{"compound": "Ca4Ir4Si3Ge", "space_group": "R3", "method": "MACE-MPA-0 (machine-learned potential)", "elastic tensor component C11 [GPa]": 108.9, "elastic tensor component C12 [GPa]": 80.46, "elastic tensor component C13 [GPa]": 70.00, "elastic tensor component C33 [GPa]": 132.5, "elastic tensor component C44 [GPa]": 10.28}
{"compound": "Bi6O8S", "space_group": "R-3", "method": "HSE06", "calculated E_gap [eV]": 2.90}
{"compound": "CuMnO2", "space_group": "P-1", "system": "+1% (001) biaxial strain", "method": "SevenNet-0 (machine-learned potential)", "V/N [Å^3/atom]": 12.3, "expt.": "unstrained CuMnO2 (C2/m): volume = 11.38 Å³/atom (diffraction)"}
{"compound": "Al12CoPt3", "space_group": "P4/mmm", "system": "-2.25% (001) biaxial strain", "method": "PBEsol", "N(E) within ~0.4 eV of E_F [states/eV per atom]": 0.406, "half-trace of the in-plane stress tensor (compression negative) [GPa]": -6.802}
{"compound": "HgS", "space_group": "P63/mmc", "method": "LDA", "N(E) within ~0.2 eV of E_F [states/eV per atom]": 0.274, "mean Fermi velocity ⟨v_F⟩ [10⁵ m/s]": 4.220}
{"compound": "As3BiLu6Sb2", "space_group": "C2/m", "method": "SevenNet-0 (machine-learned potential)", "modulus of rigidity (Hill average) [GPa]": 29.29, "E_VRH [GPa]": 76.94, "isotropic Poisson ratio (VRH)": 0.313, "longitudinal wave velocity of the polycrystalline aggregate [km s⁻¹]": 3.403, "polycrystalline transverse sound velocity [km s⁻¹]": 1.775, "elastic-constant Debye temperature T_D [K]": 200.3}
{"compound": "As2BiLa4Sb", "space_group": "P2/m", "method": "r²SCAN", "shortest As nearest-neighbour distance [Å]": 3.120, "distance from arsenic to the furthest atom in its first coordination sphere [Å]": 3.138}
{"compound": "AgPt5", "space_group": "P4/mmm", "system": "+1.6% (100) biaxial strain", "method": "r²SCAN", "V/N [Å^3/atom]": 15.9}
{"compound": "CY2 electride", "method": "r²SCAN", "N(E) within ~0.2 eV of E_F [states/eV per atom]": 0.760, "mean Fermi velocity ⟨v_F⟩ [10⁵ m/s]": 2.259}
{"compound": "Cd6S2Se3Te", "space_group": "Pm", "method": "PET-MAD-S 1.6 (machine-learned potential)", "ΔE_f [eV per atom]": -0.74}
{"compound": "MoS6TaW", "space_group": "Cm", "method": "rev-vdW-DF2", "ΔE_f [eV per atom]": -1.07}
{"compound": "Al8Fe4Hf", "space_group": "I4/mmm", "system": "pressure: 5 GPa", "method": "r²SCAN", "polycrystalline transverse sound velocity [km s⁻¹]": 4.271, "elastic-constant Debye temperature T_D [K]": 591.3}
{"compound": "O5TaV", "space_group": "Pmc21", "system": "+4.5% (001) biaxial strain, out-of-plane dimension fixed", "method": "LAK", "m_e* [m₀]": 1.57}
{"compound": "C2H8ClNOGe", "space_group": "P-1", "system": "at 4.5 GPa", "method": "rVV10", "m_e* [m₀]": 1.24}
{"compound": "Ag2Li2O4Rh", "space_group": "C2/m", "method": "PBEsol", "V/N [Å^3/atom]": 11.3}
{"compound": "PdSn3", "space_group": "Pmmn", "system": "-1% (001) biaxial strain", "method": "optB88-vdW", "remark": "doubtful: the k-mesh, or the interpolation on it, may be too coarse", "N(E) within ~0.2 eV of E_F [states/eV per atom]": 0.463}
{"compound": "C6N4", "space_group": "P21/c", "system": "-0.8% (010) biaxial strain", "method": "r²SCAN+D3(BJ)", "m_e* [m₀]": 1.37}
{"compound": "Mg2HfBiO6", "space_group": "R3", "method": "SevenNet-0 (machine-learned potential)", "K_0 [GPa]": 126}
{"compound": "CuInO", "space_group": "P21/m", "system": "pressure: 4.5 GPa", "method": "r²SCAN", "N(E) within ~0.4 eV of E_F [states/eV per atom]": 0.142}
{"compound": "In2Al2PAs3", "space_group": "Cmm2", "system": "+3% biaxial strain in the (001) plane", "method": "MACE-MPA-0 (machine-learned potential)", "V/N [Å^3/atom]": 26.1}
{"compound": "C20H8Cl4N2", "space_group": "P21/c", "system": "pressure: 2 GPa", "method": "r²SCAN+D3(BJ)", "minimum optical phonon frequency ω_min at the Γ point (imaginary modes negative) [cm⁻¹]": 33.33}
{"compound": "Al6Co5Pd", "space_group": "Cmmm", "system": "+1% uniaxial deformation along [010]", "method": "PBEsol", "N(E) within ~0.4 eV of E_F [states/eV per atom]": 0.524, "spin polarization around the Fermi energy [%]": 15.81, "largest atomic spin magnetic moment [μ_B]": 0.302, "strain-induced change in total energy [meV/atom]": 0.534, "σ_uniaxial (tensile > 0) [GPa]": 1.742}
{"compound": "As8BGa4In3", "space_group": "P3m1", "method": "r²SCAN", "density [g/cm³]": 5.386, "mean nearest-neighbor separation [Å]": 2.437, "cell parameter a [Å]": 4.040, "cell parameter along the c axis [Å]": 26.91, "average distance from the As site to the atoms in its nearest-neighbour shell [Å]": 2.495}
{"compound": "Cl4CsK2Tl", "space_group": "P2/m", "system": "+1.5% (010) biaxial strain, out-of-plane dimension fixed", "method": "r²SCAN", "calculated lowest direct bandgap [eV]": 4.577}